Computed values

monoclinic LaAlTe₂ [Pm, no. 6] by LDA → formation energy -1.09 eV/atom
FeGa2Si [P63/mmc] by PBEsol → lowest optical phonon at the zone centre (negative if imaginary) 92.07 cm⁻¹
CaLa3 [P-6m2] by r2SCAN-L → volume 39.0 Å³/atom
SrHfO3 [Cmcm], -1.5% biaxial strain in the (010) plane by PBEsol (remark: without LO-TO splitting) → highest zone-center phonon 825 cm-1
trigonal Ta₂TiV₂N₅ [P3m1, no. 156] by PET-OMAD-S (machine-learned potential) → formation energy -1.40 eV/atom
AsBi4P [Cm] by r2SCAN+D3(BJ) (remark: doubtful: the cell and its end members may not have kept one structure) → energy of mixing from AsP5 and AsBi5 in the Cm structure 27.11 meV/atom
orthorhombic HfZr₃O₈ [C222, no. 21] by WC → formation energy -3.58 eV/atom
orthorhombic Ta₂HfAsP₂ [Amm2, no. 38], on the lattice of Ta2NbAsP2 by PBEsol → resistivity at 300 K 51.1 μΩ cm
monoclinic BaCaN₁₂ [Pm, no. 6] by HSE06 → theoretical band gap 5.03 eV
triclinic Ag₄S₃O₃ [P1, no. 1], -1% biaxial strain in the (100) plane by r2SCAN → volume 16.8 Å³/atom
tetragonal Sr₄CdO₅ [I4/mmm, no. 139] by PBEsol → electron effective mass 0.44 m_e
monoclinic GaBrI₂ [Cm, no. 8], on the lattice of AlBrI2 by rVV10 (remark: without LO-TO splitting) → highest zone-center phonon 273 cm-1
rhombohedral MgCN₂ [R3̄m, no. 166] by HSE12s → theoretical band gap 5.22 eV
MoPt2Al [P4/mmm] by HSE06 → elastic constant C13 214.0 GPa, elastic constant C33 342.2 GPa, elastic constant C44 104.9 GPa, Poisson's ratio (Hill average) 0.322, longitudinal speed of sound in a polycrystal 5.185 km/s, transverse speed of sound in a polycrystal 2.658 km/s
wolframite-type ZnMoO₄, +3% uniaxial strain along [001] by HSE06 (remark: without LO-TO splitting) → highest zone-center phonon 916 cm-1 [experimental value: unstrained ZnMoO4 (P2/c): highest zone-centre phonon = 878 cm⁻¹ (powder, FT-Raman)]
orthorhombic In₃Ga₃NPSb₄ [Pmm2, no. 25] by r2SCAN → density of states within about 0.4 eV of the Fermi level 0.119 states/eV per atom, highest zone-centre vibration of the computed cell 515.4 cm⁻¹
HgZn3S3Se [P3m1] by r2SCAN → electron effective mass 0.14 m_e
rhombohedral TiV₂MoS₆ [R3, no. 146] by PBEsol → theoretical band gap 0.00 eV
Ta3VC2Si2 [Pm] by r2SCAN → formation energy -0.49 eV/atom
rhombohedral Ba₃SiSeS₃O [R3m, no. 160] by AK13 → mean electronic relative permittivity 3.840, long-wavelength refractive index (mean over directions) 1.960, birefringence (extraordinary less ordinary index) -0.174
cubic HfRhP [F4̄3m, no. 216] by PBEsol → volume 17.1 Å³/atom
trigonal BaSrAl₂Ga₂O₈ [P3̄, no. 147] by r2SCAN+D4 → electron effective mass 0.40 m_e
monoclinic La₃YPSbBi₂ [Pm, no. 6] by PET-MAD-S 1.6 (machine-learned potential) → bulk modulus 50 GPa
hexagonal Co₃Si [P6₃/mmc, no. 194], +2.4% uniaxial strain along [0001] by rVV10 → density of states within about 0.2 eV of the Fermi level 1.197 states/eV per atom, energy relative to the unstrained cell 7.145 meV/atom, uniaxial stress, positive in tension 9.202 GPa